crystal	symmetry	case	measured	theory	result
delafossite ScCuO2	R-3m, No. 166	-	optical gap 3.88 eV (3-layer polytype, powder, UV-vis absorption spectra)	HSE03	calculated smallest direct gap 3.463 eV
ZnNi2Br6	P-31m, No. 162	-	-	r²SCAN+rVV10	elastic stiffness constant C44 5.98 GPa; largest local magnetic moment (spin contribution) 1.536 Bohr magnetons; Voigt-Reuss-Hill Poisson ratio ν_VRH 0.271
TiGeSi2O8	Pm, No. 6	-	-	mTASK	me* 1.21 m0
InGa5Al2P2As6	Fmm2, No. 42	-1.5% biaxial strain parallel to (001)	-	DFT (PBEsol)	calculated energy band gap 0.81 eV